{"formula": "lead tin telluride Pb₅SnTe₆", "sg": "C2/m", "xc": "PBEsol", "speed of sound (shear waves, polycrystal) [km/s]": 1.858, "θ_D from the mean sound velocity [K]": 191.2}
{"formula": "ZnWO4", "sg": "P2/c", "case": "+1% uniaxial strain along [010]", "xc": "r2SCAN", "remark": "without LO-TO splitting", "highest optical phonon frequency at Γ [1/cm]": 900, "measured": "unstrained ZnWO4 (P2/c): highest zone-centre phonon = 906 cm⁻¹ (Raman spectroscopy)"}
{"formula": "vanadium molybdenum nitride V₅MoN₆", "sg": "P-62m", "xc": "optB88-vdW", "D(E) averaged from about 0.4 eV below to about 0.4 eV above E_F [states/eV per atom]": 0.246}
{"formula": "RuAu₃ intermetallic", "sg": "Pm-3m", "case": "using the RuPt₃ cell parameters", "xc": "HSE06", "computed E_gap [eV]": 0.0}
{"formula": "WTi₄ intermetallic", "sg": "C2/m", "case": "using the WMo₄ cell parameters", "xc": "r²SCAN+SOC", "D(E) averaged from about 0.2 eV below to about 0.2 eV above E_F [states/eV per atom]": 1.241}
{"formula": "InGa₃P₃As", "sg": "R3m", "case": "-1% (0001) biaxial strain", "xc": "GFN1-xTB (tight binding)", "minimum optical phonon frequency ω_min at the Γ point (imaginary modes negative) [1/cm]": 33.13}
{"formula": "ZrCuAg intermetallic", "sg": "P4/nmm", "xc": "PBEsol", "D(E) averaged from about 0.2 eV below to about 0.2 eV above E_F [states/eV per atom]": 0.496, "G_Hill [GPa]": 46.81, "polycrystalline Young's modulus (Hill) [GPa]": 124.6, "C11 [GPa]": 156.2, "C12 [GPa]": 105.6, "C13 [GPa]": 105.1}
{"formula": "Li₄S₃OH₄", "sg": "Pm", "xc": "MACE-MPA-0 (machine-learned potential)", "maximum zone-centre vibrational frequency of the computational cell [1/cm]": 3666}
{"formula": "TiPdCu₂ intermetallic", "sg": "Pmmn", "case": "using the TiPdAu₂ cell parameters", "xc": "HSE06", "computed E_gap [eV]": 0.0}
{"formula": "lanthanum oxide LaO₂", "sg": "Immm", "xc": "PET-OMat-S (machine-learned potential)", "isotropic average of the lattice thermal conductivity tensor at 300 K [W m⁻¹ K⁻¹]": 7.108, "orientation-averaged phonon thermal conductivity at 300 K for isotopically pure material [W m⁻¹ K⁻¹]": 7.113}
{"formula": "InAl₂PSb₂", "sg": "Imm2", "xc": "HSE06", "maximum zone-centre vibrational frequency of the computational cell [1/cm]": 425.5}
{"formula": "VNi intermetallic", "sg": "Pm-3m", "xc": "HSE06", "remark": "doubtful; without LO-TO splitting", "highest optical phonon frequency at Γ [1/cm]": 286}
{"formula": "ZnThBr6", "sg": "C2/m", "xc": "optB86b-vdW", "electron effective mass [m0]": 0.57}
{"formula": "PdAgN2", "sg": "P63/mmc", "xc": "r²SCAN+rVV10", "cell volume per atom [Å³ per atom]": 12}
{"formula": "AgGa₃As₂Se₂", "sg": "P-4m2", "xc": "LDA", "cell volume per atom [Å³ per atom]": 23}
{"formula": "Zn₆Se₅S", "sg": "P31m", "xc": "PBEsol", "static dielectric constant κ": 10}
{"formula": "niobium sulfide NbS", "sg": "P-6m2", "case": "+2% (10-10) biaxial strain, out-of-plane dimension fixed", "xc": "r2SCAN", "average nearest-neighbor distance ⟨d_NN⟩ [Å]": 2.555, "minimum first-shell coordination distance d_min of S [Å]": 2.555, "first-shell S bond distance (max.) [Å]": 2.565}
{"formula": "TaRhNiAu intermetallic", "sg": "I-4m2", "xc": "WC", "D(E) averaged from about 0.2 eV below to about 0.2 eV above E_F [states/eV per atom]": 0.403, "mean carrier speed at the Fermi energy [10⁵ m/s]": 4.886}
{"formula": "Y₆Zn₄AlGa intermetallic", "sg": "C2/m", "xc": "BEEF-vdW", "cell volume per atom [Å³ per atom]": 23}
{"formula": "magnesium zinc cadmium oxide MgZn₂Cd₄O₇", "sg": "Imm2", "xc": "MACE-MPA-0 (machine-learned potential)", "cell volume per atom [Å³ per atom]": 15}
{"formula": "InGeGaTe₃", "sg": "P3m1", "xc": "LDA", "D(E) averaged from about 0.2 eV below to about 0.2 eV above E_F [states/eV per atom]": 0.392}
{"formula": "Pt₂Ni₃ intermetallic", "sg": "R-3m", "xc": "optB88-vdW", "net spin moment [μB per atom]": 0.5}
{"formula": "Cs₂TaOBr₃Cl₂", "sg": "Fmm2", "xc": "LDA", "mean clamped-ion dielectric constant": 3.143, "directionally averaged long-wavelength refractive index": 1.773}
{"formula": "Ta₂W₃Ru₄ intermetallic", "sg": "P-3m1", "xc": "HISS", "computed E_gap [eV]": 0.0}